DFT results

formula & space group & case & theory & remark & volume [Å³ per atom] & lab value \\
\hline
La2PtAl3 & R-3m & at 2 GPa & DFT-PBEsol & - & 20 & - \\
ordered In0.2Ga0.8P0.6As0.4 & I-4m2, No. 119 & - & DFT-PBEsol & - & 22 & - \\
KAg2YCl6 & R-3 & - & DFT-PBEsol & - & 29 & - \\
Cd2SnGeAs4 & I-4 & - & PBEsol0 & - & 26 & - \\
Sr4ZnIn & P4/mmm & +1.2% uniaxial strain along [001] & DFT-PBEsol & - & 37 & - \\
Sc2InN3 & P-3m1, No. 164 & at a pressure of 8 GPa & DFT (r2SCAN) & - & 11 & - \\
Sc5Y3N8 & R-3m, No. 166 & - & DFT-PBEsol & - & 12 & - \\
AuSb & I4/mmm, No. 139 & - & vdW-DF3-opt2 & - & 23 & - \\
ordered Cd0.2Zn0.8Se0.4Te0.6 & R3m, No. 160 & - & DFT (r2SCAN) & - & 27 & - \\
WC2 & R-3m, No. 166 & - & r2SCAN+SOC & - & 9 & - \\
CdHgZn4Se2Te4 & P2, No. 3 & - & HISS & - & 26 & - \\
NaH2I & Pmmn, No. 59 & - & DFT-PBEsol & doubtful: two programs disagree under PBEsol & 25 & - \\
CaHfO3 & R3c, No. 161 & - & DFT (r2SCAN) & - & 13 & - \\
ZnAt2 & P-3m1 & - & rev-vdW-DF2 & - & 36 & - \\
La2YGa & P4/mmm, No. 123 & - & r2SCAN+SOC & - & 29 & - \\
ordered Zr0.5Ti0.5Ta2Mo3 & C2/m, No. 12 & at a pressure of 2.5 GPa & PET-OMat-S (machine-learned potential) & - & 17 & - \\
In2S & P-3m1, No. 164 & - & hybrid DFT (HSE06) & - & 26 & - \\
ordered Mo0.5W0.5Se1.75S0.25 & Cm, No. 8 & ε_[001] = -1.5%, uniaxial & vdW-DF2 & - & 23 & - \\
InTe & R3m & - & DFT (LDA) & - & 34 & InTe (Fm-3m): volume = 29.22 Å³/atom (diffraction) \\
HfTi2O & Cmmm, No. 65 & - & hybrid DFT (HSE06) & - & 14 & - \\
MgNb2Ni3 & P4/mmm, No. 123 & under biaxial strain of -1.6% in the (001) plane & hybrid DFT (HSE06) & - & 14 & - \\
Ti7MnGe4 & C2/m & - & DFT-PBEsol & - & 15 & - \\
ordered Si0.125Ge0.875 & P-4m2, No. 115 & ε_[110] = -2%, uniaxial & DFT (LDA) & - & 22 & - \\
ZnC4H4Se4 & C2, No. 5 & - & DFT (r2SCAN) & - & 19 & - \\